First-principles data

[DFT (PBE)] SnSrO2(010) surface in #11, 8.9 Å film: ionization energy = 3.9 eV
[DFT (PBE)] GaInP2(11-20) surface in #156, 8.1 Å film: ionization energy = 5.4 eV
[DFT (PBEsol)] Al2CaSi2, (11-20)-oriented film, about 8 Å thick: ionization energy = 3.8 eV
[DFT (PBEsol)] AlN in Fm-3m, (001) surface, 8.1 Å film: ionization energy = 4.9 eV; vs measured: AlN (P63mc): ionisation energy 9.5 eV (air-exposed epitaxial film, unchanged after sputter and anneal, synchrotron ARUPS)
[DFT (PBEsol)] GeSi3(100) surface in #31, 11.6 Å film, hydrogen-capped: ionization energy = 4.5 eV
[HSE06@PBE] 3R-molybdenum diselenide, atomically thin sheet, 1 layer: ionization energy = 5.4 eV
[DFT (PBEsol)] Zn2PCl, atomically thin sheet (remark: doubtful): ionization energy = 4.1 eV
[HSE06@PBE] Sb4Se3Te3 in C2/m, sheet, 1 layer: ionization energy = 5.3 eV
[DFT (PBEsol)] Al3InN4(010) surface in #8, 8.0 Å film: ionization energy = 5.5 eV
[WC] wurtzite cadmium selenide(10-10) surface in #186, 7.5 Å film: ionization energy = 5.7 eV; vs measured: CdSe (P63mc): ionisation energy 6.62 eV (photoemission)
[DFT-LDA] Bi2Sb4Se6Te3, sheet: ionization energy = 5.9 eV
[PW91] gallium nitride, (001)-oriented film, about 8 Å thick: ionization energy = 4.6 eV
[DFT-LDA] In2BrI in #38, atomically thin sheet, 3 layers (remark: doubtful): ionization energy = 4.5 eV
[DFT (PBEsol)] stishovite (SiO2) in P42/mnm, (001) surface, 4.0 Å film: ionization energy = 7.1 eV; vs measured: SiO2 (amorphous): ionisation energy 9.4 eV
[DFT (PBE)] Al2AsSb(11-20) surface in #160, 6.3 Å film: ionization energy = 5.1 eV
[r2SCAN meta-GGA] SrCdSnH2 in P3m1, (11-20) surface, 7.1 Å film: ionization energy = 4.4 eV
[DFT-LDA] InScN2(110) surface in #123, 9.1 Å film: ionization energy = 4.1 eV
[DFT (PBEsol)] ilmenite cadmium titanate(10-11) surface in #148, 13.0 Å film: ionization energy = 6.3 eV
[rVV10] GeBi2S2Te2 in #160, atomically thin sheet, 2 layers (remark: doubtful): ionization energy = 5.2 eV
[PW91] cassiterite (tin dioxide), (001) surface, 6.4 Å film: ionization energy = 7.0 eV; vs measured: SnO2 (rutile, P42/mnm): ionisation energy 8.5 eV
[DFT (PBEsol)] InAlO3(11-20) surface in #161, 7.7 Å film: ionization energy = 6.6 eV
[DFT (PBE)] SnGe2STe2 in Cm, (010) surface, 4.2 Å film: ionization energy = 4.9 eV
[DFT (PBE)] CuPt-type AlInP2(11-20) surface, 6.0 Å film: ionization energy = 5.6 eV
[SCAN] AlGaInN3(001) surface in #4, 4.9 Å film: ionization energy = 6.0 eV